formula  space group  system  experimental value  method  average volume per atom [Å3/atom]
Ca3Nb2O9Ti  P-3m1  -  -  HISS  12.1
O4Ti2Zn  Fd-3m  -1% biaxial strain parallel to (111)  -  GFN1-xTB (tight binding)  10.0
CS2  Pa-3  +0.8% biaxial strain parallel to (001)  -  r2SCAN+D3(BJ)  26.4
Ag2AlZn5  I4/mmm  I4mm symmetry prior to optimization  -  SevenNet-0 (machine-learned potential)  15.7
C2H6O6  P21/c  6 GPa  C2H6O6 (P21/c) at ambient pressure: volume 8.83 Å³/atom (293 K, diffraction)  rVV10  7.0
Pd7Ta  Fm-3m  -  -  SevenNet-0 (machine-learned potential)  15.5
CrIr2Sn  Fm-3m  -  -  MACE-MPA-0 (machine-learned potential)  15.6
C3Nb2Zr2  C2/m  -  -  HSE  13.6
As5Ga3In3P  R3  -  -  vdW-DF2  28.6
CaO3Pd  P63/mmc  8 GPa  -  HSE  11.8
CdPbRb2Te4  I-42m  -  -  BEEF-vdW  40.0
RhTiV  P2/c  10 GPa  -  r²SCAN  13.7
BiSb5Te9  P3m1  -  -  r2SCAN+D3(BJ)  33.1
S2Sn  Fd-3m  1 GPa  -  r²SCAN  23.2
La2FeScSe6  Fm-3m  -  -  CHGNet 0.3.0 (machine-learned potential)  23.2
AsCdGeP  P1  -  -  r²SCAN  23.8
RuCu3Al5  I-4m2  -2.4% uniaxial strain along [100]  -  GGA-PBEsol  15.3
Pt  Fm-3m  -  volume 15.08 Å³/atom (diffraction)  LDA  14.7
BaTi2AlO6  Cm  -  -  r²SCAN  11.2
HfMn2O8Te  Cmmm  alternating spin-up and spin-down (001) planes  -  mBEEF  11.6
Cu4MgMnZn2  P4/mmm  -  -  r²SCAN  13.2
CsF2H  P63/mmc  -  -  r²SCAN  23.4
AgCuFe2Pd6  Cm  -  -  PET-OMat-S (machine-learned potential)  14.7
C15 LaNi2  -  -  volume 16.56 Å³/atom (diffraction)  AM05  15.7
As4Ni2Pd2TiZr2  Pm  +3% biaxial strain parallel to (001)  -  r²SCAN  17.2
Ca3ScAu4  P4/mmm  -  -  PET-MAD-S 1.6 (machine-learned potential)  22.5
AuCa8Pd5Zn2  Fmm2  Fmm2 ordering, 50% unlike pairs  -  GGA-PBEsol  23.6
Cd6ZnS2Se5  R3m  -1.2% biaxial strain in the (0001) plane  -  GGA-PBEsol  26.0
Ni4ScZn  F-43m  -0.75% biaxial strain parallel to (001)  -  HISS  12.3
PbSn4HgSe6  P2/m  -  -  GGA-PBEsol  26.1
BC2Re2Sc2  P1  -  -  GGA-PBEsol  12.7
CaO8Sb2Sn  C2/m  -  -  r²SCAN  12.5